| Formula | Symmetry | System | Method | Volume [Å³ per atom] | measured |
|---|---|---|---|---|---|
| Ga2NP | P3m1 | - | PET-OMAD-S (machine-learned potential) | 15.5 | - |
| ordered Si0.5Ge0.25Sn0.25 | P-4m2 | - | MACE-MPA-0 (machine-learned potential) | 24.5 | - |
| CuLu3S3Te2 | P-62m | +3% biaxial strain in the (10-10) plane | LDA | 34.5 | - |
| Ag5In3S4 | Cm | - | PBEsol | 25.0 | - |
| rubidium fluorosulfite | P2_1/m | - | PBEsol+D3 | 17.7 | volume = 19.16 Å³/atom (diffraction) |
| In4P2AsSb | Cm | - | LDA | 27.8 | - |
| ordered In0.8Al0.2Sb | R3m | - | PET-OMat-S (machine-learned potential) | 35.2 | - |
| N-phase sodium niobium oxide | - | - | PBEsol | 11.9 | volume = 11.93 Å³/atom (84 K, diffraction) |
| L12 AgCu3 | - | - | PBEsol | 12.7 | - |
| CaF2-type cobalt disilicide | - | -1.6% biaxial strain in the (001) plane | PET-MAD-S 1.6 (machine-learned potential) | 12.3 | unstrained CoSi2 (Fm-3m): volume = 12.87 Å³/atom (diffraction) |
| SnPbSTe | R3m | - | PBE | 30.0 | - |
| indium niobate | I4_1md | at 15 GPa | PET-OMAD-S (machine-learned potential) | 11.5 | InNbO4 (P2/c) at ambient pressure: volume = 11.96 Å³/atom (diffraction) |
| AlNi2 | P-3m1 | - | SevenNet-l3i5 (machine-learned potential) | 11.5 | - |
| CuAl | P2_1/m | +1% biaxial strain in the (010) plane | PBEsol | 13.6 | unstrained CuAl (C2/m): volume = 14.03 Å³/atom (diffraction) |
| AlB2N3 | Cm | at 4 GPa | rev-vdW-DF2 | 8.8 | - |
| defect chalcopyrite mercury gallium selenide | I-4 | - | PBE | 27.1 | - |
| CrNb4TaN6 | P3m1 | - | vdW-DF-cx | 10.3 | - |
| SnZrCa2O6 | P4/mmm | - | revPBE | 14.2 | - |
| GaIn2Sb2As | Imm2 | - | PBEsol | 30.3 | - |
| Al4AuNdGe2 | R-3m | - | PET-OMat-S (machine-learned potential) | 20.7 | - |
| hcp metallic rhodium | - | - | rev-vdW-DF2 | 13.8 | Rh (Fm-3m): volume = 13.75 Å³/atom (diffraction) |
| cubic cadmium telluride | - | - | PBE | 36.2 | volume = 34.01 Å³/atom (diffraction) |
| Sn6O | P-31m | - | rev-vdW-DF2 | 24.4 | - |
| Ni3Mo2P | P6_3/mmc | -1.5% biaxial strain in the (10-10) plane | PBEsol | 11.4 | - |